First-principles data

Formula; Space group; Case; Functional; Result; measured
ZnO (zinc monoxide); F-43m; -; PW91; "shear modulus (Hill average) 41.27 GPa; Young's modulus (Hill average) 112.2 GPa; elastic constant C11 159.8 GPa; elastic constant C12 118.7 GPa; elastic constant C44 65.56 GPa"; "ZnO (hexagonal, P63mc): shear modulus = 45 GPa (polycrystal, 293 K); ZnO (wurtzite, P63mc): Young's modulus = 124 GPa"
Pb3Sn3STe5; Pmmm; -; PET-OMAD-S (machine-learned potential); "shear modulus (Hill average) 21.53 GPa; Young's modulus (Hill average) 55.38 GPa; Poisson's ratio (Hill average) 0.286; longitudinal speed of sound in a polycrystal 3.131 km/s; transverse speed of sound in a polycrystal 1.714 km/s; elastic Debye temperature 180.9 K"; -
AlBN2; P3m1; -; PET-OMAD-S (machine-learned potential); "shear modulus (Hill average) 136.8 GPa; Young's modulus (Hill average) 346.7 GPa; elastic constant C11 412.1 GPa; elastic constant C12 167.9 GPa; elastic constant C13 117.7 GPa; elastic constant C33 616.3 GPa"; -
RbBi2; Fd-3m; -; PET-OMat-S (machine-learned potential); "shear modulus (Hill average) 13.25 GPa; Young's modulus (Hill average) 34.76 GPa; elastic constant C11 47.08 GPa; elastic constant C12 22.62 GPa; elastic constant C44 13.98 GPa; Poisson's ratio (Hill average) 0.312"; -
beta-trisilicon tetranitride; P6_3/m; input structure in space group P63/m; PBEsol; "shear modulus (Hill average) 118.2 GPa; Young's modulus (Hill average) 305.1 GPa; elastic constant C11 409.7 GPa; elastic constant C12 191.6 GPa; elastic constant C13 113.2 GPa"; shear modulus = 120 GPa (β, ceramic, sintered with 2 wt% Al2O3 and 6 wt% Y2O3, over 99.5% dense), Young's modulus = 310 GPa (ceramic, hot-pressed, >95% Si3N4), C11 = 433 GPa (single crystal, Brillouin scattering), C12 = 195 GPa (β, single crystal), C13 = 127 GPa (β, single crystal)
ordered ZrS1.5Se0.5; P3m1; -; PBE+D3(BJ); "shear modulus (Hill average) 17.04 GPa; Young's modulus (Hill average) 45.05 GPa; elastic constant C11 130.9 GPa; elastic constant C12 53.57 GPa; elastic constant C13 14.89 GPa; elastic constant C33 37.62 GPa"; -
chalcopyrite magnesium silicon arsenide; -; -; MACE-MPA-0 (machine-learned potential); "shear modulus (Hill average) 25.21 GPa; Young's modulus (Hill average) 67.39 GPa; elastic constant C11 104.9 GPa; elastic constant C12 62.74 GPa; elastic constant C13 58.44 GPa; elastic constant C33 69.72 GPa"; -
Mn2Co3Ni3; P-4m2; -; MEAM (force field); "shear modulus (Hill average) 72.18 GPa; Young's modulus (Hill average) 191.3 GPa; elastic constant C11 251.4 GPa; elastic constant C12 149.6 GPa; elastic constant C13 147.6 GPa; elastic constant C33 250.3 GPa"; -
VBiAl2O6; R3; -; PET-OMat-S (machine-learned potential); "shear modulus (Hill average) 78.61 GPa; Young's modulus (Hill average) 203.4 GPa; elastic constant C11 318.2 GPa; elastic constant C12 143.1 GPa; elastic constant C13 79.24 GPa; elastic constant C33 259.7 GPa"; -
B2 NiTi; Pm-3m; -; PET-OMat-S (machine-learned potential); "shear modulus (Hill average) 32.61 GPa; Young's modulus (Hill average) 91.39 GPa; elastic constant C11 179.0 GPa; elastic constant C12 141.8 GPa; elastic constant C44 47.54 GPa"; "Young's modulus = 83 GPa (austenite, approximate), C11 = 180 GPa (B2), C12 = 150 GPa (B2), C44 = 40 GPa (B2); NiTi (phase not stated): shear modulus = 27 GPa (parent (austenite) phase)"
ordered FeSe0.5S0.5; Pmc2_1; -; MACE-MPA-0 (machine-learned potential); "shear modulus (Hill average) 36.33 GPa; Young's modulus (Hill average) 89.69 GPa"; -
InAlSb2; P-4m2; -; PBEsol; "shear modulus (Hill average) 24.55 GPa; Young's modulus (Hill average) 62.98 GPa; energy relative to the P3m1 structure -9.23 meV/atom; Poisson's ratio (Hill average) 0.283; Vickers hardness (empirical estimate) 3.707 GPa"; -